Calculated properties

compound; space group; system; theory; remark; result; lab value
Cr2SrAs2; I4/mmm; -; PBE; -; "density of states within about 0.2 eV of the Fermi energy 0.689 states/eV per atom; maximum site-projected spin moment 2.487 Bohr magnetons"; ordered moment = 1.9 μB (polycrystal, for Cr, 12 K, neutron powder diffraction)
Ti2LaCsS6; P-6m2; -; PW91; -; density of states within about 0.2 eV of the Fermi energy 0.256 states/eV per atom; -
ZnCu2SnO4; P4mm; at 3 GPa; rev-vdW-DF2; doubtful; density of states within about 0.2 eV of the Fermi energy 0.305 states/eV per atom; -
Bi2Pt; P31m; (0001) biaxial strain, ε = -2%; PBE; -; "density of states within about 0.2 eV of the Fermi energy 0.357 states/eV per atom; ⟨σ_∥⟩ (tension positive) -2.075 GPa"; -